Computed values

Ru3B2 (Imma); PBEsol; volume: 11.1 Å³ per atom
L10 AuCu, under uniaxial strain of -0.8% in the [110] direction; rev-vdW-DF2; volume: 14.8 Å³ per atom [experimental value: unstrained AuCu (P4/mmm): volume 14.39 Å³/atom (diffraction)]
tetragonal Ba₆Bi₃N₂ (I4/mmm), under uniaxial strain of +1% in the [110] direction; HISS (remark: doubtful: it relaxed to a cell whose proportions differ from the given one's by over 8%); volume: 37.6 Å³ per atom
C15 ScAl2 (Fd-3m); PBEsol; volume: 17.8 Å³ per atom
orthorhombic Al₂TiN₃ (Cmmm); r2SCAN+SOC; volume: 8.8 Å³ per atom
Li2Ta2SeTe3 (P3m1), at 4 GPa; LDA; volume: 19.3 Å³ per atom
trigonal MnCo₃Ga₂ (P3̄m1), under uniaxial strain of -1.2% in the [11̄00] direction; MACE-MPA-0 (machine-learned potential); volume: 11.9 Å³ per atom
triclinic C₁₀H₁₄MgN₄O₈ (P1̄), -1.5% (001) biaxial strain; rVV10; volume: 9.1 Å³ per atom [experimental value: unstrained C10H14MgN4O8 (P-1): volume 9.69 Å³/atom (293 K, diffraction)]
orthorhombic Ba₃ZnO₄ (Amm2); HSE06; volume: 22.2 Å³ per atom
α-SnO, under uniaxial strain of -2.4% in the [110] direction; r2SCAN+D3(BJ); volume: 17.0 Å³ per atom [experimental value: unstrained SnO (P4/nmm): volume 17.48 Å³/atom (diffraction)]
triclinic C₃₆H₃₀N₄ (P1̄); PET-MAD-S 1.6+D3(BJ) (machine-learned potential) (remark: doubtful: the cell isn't fully relaxed); volume: 9.9 Å³ per atom [experimental value: volume 10.29 Å³/atom (296 K, diffraction)]
orthorhombic Ga₄Al₃P₂As₅ (Imm2), at a pressure of 4 GPa; GFN1-xTB (tight binding); volume: 21.4 Å³ per atom
rhombohedral InGa₃Al₂N₆ (R3), -3% (112̄0) biaxial strain; r2SCAN; volume: 11.2 Å³ per atom
orthorhombic Zr₂N₂Te (Immm), +2% (001) biaxial strain; r2SCAN; volume: 20.2 Å³ per atom
monoclinic PdGeS₄ (P2/m); rev-vdW-DF2; volume: 19.6 Å³ per atom
B20 PtAl (P2₁3); SCAN; volume: 14.1 Å³ per atom
cubic VPt₇ (Fm3̄m), at a pressure of 8 GPa; MEAM (force field); volume: 14.4 Å³ per atom
CrFe3 (P4/mmm); MEAM (force field); volume: 11.8 Å³ per atom
monoclinic C₃H₃BrN₂S₃ (P2₁/m), -1.5% (001) biaxial strain; r2SCAN+D3(BJ); volume: 15.9 Å³ per atom
Ta2WCo9 (R3m); r2SCAN; volume: 11.5 Å³ per atom
hexagonal VNi₃ (P6₃/mmc); PET-OMat-S (machine-learned potential); volume: 11.1 Å³ per atom [experimental value: VNi3 (I4/mmm): volume 11.14 Å³/atom (diffraction)]
hexagonal Hf₆GeAs₂ (P6̄2m), ordering with P6̄2m symmetry, 50% of pairs unlike; r2SCAN; volume: 19.1 Å³ per atom
orthorhombic AgAlO₂, under uniaxial strain of +0.5% in the [010] direction; PET-MAD-S 1.6+D3(BJ) (machine-learned potential); volume: 12.6 Å³ per atom [experimental value: unstrained AgAlO2 (Pna21): volume 12.73 Å³/atom (diffraction)]
cubic TiTa₃ (Fm3̄m); SevenNet-l3i5 (machine-learned potential); volume: 17.9 Å³ per atom